rVV10 predicts that HfZr₂S₂TeSe₃ (No. 8) has an atomic volume of 26.1 Å^3/atom.
optB86b-vdW gives HfFeB₄ (No. 65) a mean density of states in a window of roughly ±0.4 eV centred on EF of 0.344 states/eV per atom.
MACE-MPA-0 (machine-learned potential) gives a neutral arsenic monovacancy (site 4 of 4) in InGa₅P₂As₄ (No. 25) (24-atom simulation cell, with respect to the elemental phases) a defect formation energy of 1.99 eV.
HISS gives InBiS₂(010) surface (No. 12) (9.3 Å thin film) a calculated band-gap energy of 0.45 eV.
r²SCAN predicts that Nb₂Sn₄S₆Se₅Cl (No. 156) (far configuration) (remark: doubtful: it includes the strain energy of another functional's geometry) has a defect–defect interaction energy (negative if attractive) of 0.293 eV.
HSE predicts that FrAuSe(100) surface (No. 63) (10.9 Å thin film) has a calculated Eg^dir of 2.275 eV.
BLYP gives a neutral native silver interstitial in SrAg₄Ge₂ (No. 10) (28-atom simulation cell, with respect to the elemental phases) (remark: doubtful: it includes the strain energy of another functional's geometry) a defect formation energy of 2.57 eV.
r²SCAN predicts that the (001) surface of wolframite-type FeVO4 (P2/c) (4.8 Å film) (remark: not the ground state; doubtful: it includes the strain energy of another functional's geometry) has a specific surface energy of 0.73 J/m2.
r²SCAN gives neutral palladium on the gallium site (next to 3 Ga and 2 Pd) in BaPdGa₆ (No. 123) (cell size N_atoms = 32) an average displacement of first-nearest-neighbor atoms away from the defect site of -0.001 Å and a largest displacement magnitude among host-lattice atoms of 0.126 Å.
GGA-PBEsol gives Ta₄W₃Mo₄(110) surface (No. 12) (8.9 Å thin film) a mean density of states in a window of roughly ±0.2 eV centred on EF of 0.785 states/eV per atom.
r2SCAN+SOC predicts that tin substituting for gallium in LaRu₂Ga₂B (No. 123) (1/8 substitution) has a mean density of states in a window of roughly ±0.4 eV centred on EF of 0.316 states/eV per atom.
WC predicts that Au₂Ag₃Zn₆(100) surface (No. 12) (12.5 Å thin film) (remark: doubtful: it includes the strain energy of another functional's geometry) has a specific surface energy of 1.09 J/m2.
HSE predicts that Na₁₀CuAgAs₄ (No. 10) has a calculated band-gap energy of 0.99 eV.
r2SCAN+SOC predicts that AgInSn(112̄0) surface (No. 160) (5.0 Å thin film) (remark: doubtful: it includes the strain energy of another functional's geometry) has a specific surface energy of 0.41 J/m2.
r²SCAN gives lithium substituting for gold in BaAuCu (No. 187) (1/8 substitution) a ΔE_sub of 1.58 eV.
HISS predicts that a neutral aluminum monovacancy in Ga₃AlSe₂S₂ (No. 156) (cell size N_atoms = 32) has a calculated max. energy gap near EF of 1.473 eV, a calculated energy of the lowest unoccupied state relative to the highest occupied state of 0.000 eV and a maximum atom-resolved spin moment of 0.086 μB.
Measurements on MgAu2Ga (P63/mmc) find a volume of 17.91 Å³/atom (297 K, diffraction). GGA-PBEsol predicts that MgAu2Ga (P63/mmc) has an atomic volume of 17.8 Å^3/atom.
HSE predicts that calcium substituting for chromium (12-fold site) in Cr₂₃C₆ (No. 225) (1/23 substitution) has a ΔE_sub of 1.47 eV.
HSE gives tin substituting for phosphorus in chalcopyrite cadmium germanium phosphide (1/16 substitution) a calculated energy of the lowest unoccupied state relative to the highest occupied state of 0.379 eV, a total spin magnetic moment of the cell of 1 μB and a maximum atom-resolved spin moment of 0.287 μB.
r2SCAN+rVV10 predicts that the (100) surface of NiHfAs2 (P4/nmm) (9.5 Å film) has a specific surface energy of 1.54 J/m2.
vdW-DF3-opt2 gives a neutral sulfur monovacancy (site 3 of 7) in Mg₂Zn₅S₇ (No. 160) (42-atom simulation cell, with respect to the elemental phases) (remark: doubtful: it includes the strain energy of another functional's geometry) a defect formation energy of 4.02 eV.
DFT-LDA gives BaYAg₂(110) surface (No. 123) (8.0 Å thin film) (remark: doubtful: it includes the strain energy of another functional's geometry) a specific surface energy of 0.96 J/m2.
GGA-PBEsol gives tolovkite (IrSbS) (P213) a calculated band-gap energy of 1.28 eV.
r²SCAN gives Mg₂IrSi₂ (No. 127) an atomic volume of 16.1 Å^3/atom.
r²SCAN predicts that a neutral palladium monovacancy (next to 1 Co and 11 Pd) in CoPd₈ (No. 139) (cell size N_atoms = 27) (remark: doubtful) has a total spin magnetic moment of the cell of 13.42 μB.
r2SCAN+rVV10 gives bromine substituting for oxygen in tetragonal zircon bismuth orthovanadate (No. 141) (1/24 substitution) a total spin magnetic moment of the cell of 1 μB and a maximum atom-resolved spin moment of 0.702 μB.
r²SCAN gives Al substituting for In in In4Ga2As5Sb (P2) (1 in 8) a unit-cell edge length a of 5.997 Å, a b-axis length of 5.996 Å, a lattice parameter c of 9.498 Å, an average distance from the dopant site to its 4 nearest neighbors of 2.525 Å and an atomic volume change ΔΩ/Ω0 of -1.873 %.
PBEsol+D3(BJ) gives Bi₂InSbSTe₅ (No. 6) a calculated band-gap energy of 0.26 eV.
HSE predicts that WZnAl₂(100) surface (No. 119) (7.4 Å thin film) has a mean density of states in a window of roughly ±0.2 eV centred on EF of 0.230 states/eV per atom.
HSE predicts that a neutral aluminum monovacancy (site 1 of 3) in InAlSb₂ (No. 6) (48-atom simulation cell, with respect to the elemental phases) (remark: doubtful: it includes the strain energy of another functional's geometry) has a defect formation energy of 3.24 eV.
r²SCAN predicts that Y₃MnAl₃Si₂ (No. 189) (remark: not the ground state) has a total magnetic moment per atom of 0.28 μB per atom.
HSE gives Fe₆InGaB (No. 174) an atomic volume of 13.0 Å^3/atom.